Within r2SCAN+rVV10, orthorhombic La3Ge5 in Fdd2 is found to have a mass per unit volume of 6.54 g/cm³, an energy relative to the most stable decomposition products of -16 meV atom⁻¹, an E_coh per atom of 5.00 eV per atom and a DOS(EF) of 0.50 per eV per atom.
triclinic Cr2MnLi3O6 in P-1 was studied in r2SCAN+U, where its mass per unit volume equals 4.29 g/cm³ and its energy relative to the most stable decomposition products equals 13 meV atom⁻¹.
Ba3Mg6Pt2Cu4 in I4/mmm was studied in DFT (r2SCAN), where its magnetization M equals 0.00 Bohr magnetons per atom.
triclinic Ga2B3P5O20 in P1 was studied in DFT (r2SCAN), where its magnetization M equals 0.00 Bohr magnetons per atom.
Within PBE+U, Ni2PtO4 in Cmmm is found to have a ΔEf of -1.03 eV per atom.
Within r2SCAN+rVV10, monoclinic IrTeCl in P2/m is found to have a V/N of 23.4 Å³ per atom.
tetragonal AlFr3Cl6 in P4_2/m was studied in r2SCAN+rVV10, where its calculated smallest valence-to-conduction band separation at the same k-point equals 5.01 eV.
Within DFT (r2SCAN), rhombohedral CoBO3 in R-3c is found to have a magnetization M of 0.00 Bohr magnetons per atom.
orthorhombic MgSrF4 in Cmc2_1 was studied in hybrid DFT (HSE06), where its V/N equals 13.5 Å³ per atom. Experiment gives MgSrF4 (P21) a volume of 13.31 Å³/atom (298 K, diffraction).
Within r2SCAN+U+rVV10, monoclinic WBrCl2 in C2/m is found to have a magnetization M of 0.00 Bohr magnetons per atom.
Within r2SCAN+U, Rb3Ni2F8 in Pmma is found to have a largest site-resolved magnetic moment of 1.70 Bohr magnetons, a magnetic polarization J of 0.00 T and an energy gain of the FM state over the most stable alternative spin configuration of -47 meV per magnetic atom.
Within r2SCAN+U, KMn2O3 in Immm is found to have a V/N of 13.1 Å³ per atom.
Within GW (G₀W₀@r2SCAN), cubic ZnIn2S4 in Fd-3m is found to have a calculated bandgap of 2.66 eV. In the lab, ZnIn2S4 (Fd-3m) shows a band gap of 2.4 eV (spinel, 80 K, photoluminescence and resonant Raman).
Within PBEsol against the same mixture, triclinic Bi9SnMg14Pm in P-1 (compare: mixture) is found to have a ΔE vs. competing-phase mixture (PBEsol) of 41 meV atom⁻¹.
Within hybrid DFT (HSE06), cubic ZnSO4 in F-43m is found to have a magnetization M of 0.00 Bohr magnetons per atom.
Within r2SCAN+rVV10, TlTiSe2 in R3m is found to have a V/N of 23.4 Å³ per atom.
Within DFT (r2SCAN), triclinic LiKS2O7 in P1 is found to have a mass per unit volume of 2.25 g/cm³, an energy relative to the most stable decomposition products of 26 meV atom⁻¹ and an E_coh per atom of 4.31 eV per atom.
orthorhombic NiCs2Sb2 in Ibam was studied in DFT (r2SCAN) (remark: the magnetic order is undecided), where its magnetization M equals 0.04 Bohr magnetons per atom.
monoclinic WMn2F7 in C2/m was studied in r2SCAN+U, where its magnetization M equals 0.00 Bohr magnetons per atom.
rhombohedral IrEu2H6Cl in R-3m was studied in DFT (PBE), where its largest site-resolved magnetic moment equals 6.69 Bohr magnetons, its magnetic polarization J equals 1.14 T and its energy gain of the FM state over the most stable alternative spin configuration equals 2 meV per magnetic atom.
WC-type NbN in P-6m2 was studied in DFT (r2SCAN), where its ΔEf equals -1.34 eV per atom. Experiment gives NbN (phase not stated) a formation enthalpy of -59 kcal/mol (298 K).
Within DFT (r2SCAN), ZnPt(CN)6 in Fm-3m is found to have a V/N of 21.1 Å³ per atom.
rhombohedral ScKRb2F6 in R3 was studied in DFT (r2SCAN), where its V/N equals 19.0 Å³ per atom. In experiments on ScKRb2F6 (P21/c), the volume is 18.16 Å³/atom (150 K, diffraction).
theta-Al2O3 in C2/m was studied in AFQMC on cohesion (against r2SCAN), where its change in cohesive energy on going from DFT to auxiliary-field QMC equals -0.01 eV per atom.